cubic CsCaCl3: calculated and measured properties

Density
- calculated, r2SCAN: 2.93 g/cm³
- calculated, HSE06: 2.874 g/cm³
- calculated, PBE: 2.841 g/cm³
- calculated, r2SCAN+rVV10: 3 g/cm³
- calculated, LDA: 3.207 g/cm³
- calculated, r2SCAN0: 2.93 g/cm³
- measured: 2.9 g/cm³

Lattice constant a
- calculated, PBEsol: 5.349 Å
- calculated, r2SCAN-L: 5.378 Å
- calculated, LAK: 5.397 Å
- calculated, r2SCAN+D4: 5.392 Å
- calculated, rev-vdW-DF2: 5.374 Å
- calculated, rVV10: 5.381 Å
- calculated, HSE06: 5.442 Å
- calculated, BLYP: 5.55 Å
- calculated, r2SCAN: 5.411 Å
- calculated, PBE0: 5.439 Å
- calculated, PBE: 5.464 Å
- calculated, MS2: 5.413 Å
- calculated, B3LYP: 5.502 Å
- calculated, LDA: 5.247 Å
- measured: 5.396 Å (perovskite)
- measured: 5.399 Å (cubic perovskite, 260 K, neutron powder diffraction)

Bulk modulus
- calculated, PET-OMat-S (machine-learned potential): 23.95 GPa
- calculated, PBEsol: 27.43 GPa
- calculated, r2SCAN+rVV10: 30 GPa
- calculated, PBE+D3: 28.39 GPa
- calculated, PBE: 24.08 GPa
- calculated, LDA: 33.36 GPa
- calculated, the RPA on the bulk modulus (on r2SCAN's orbitals): 29 GPa
- calculated, SCAN: 29.34 GPa
- calculated, r2SCAN: 28 GPa
- calculated, MACE-MPA-0 (machine-learned potential): 23.28 GPa
- measured: 25.3 GPa (cubic perovskite, 290 K, high-pressure neutron powder diffraction)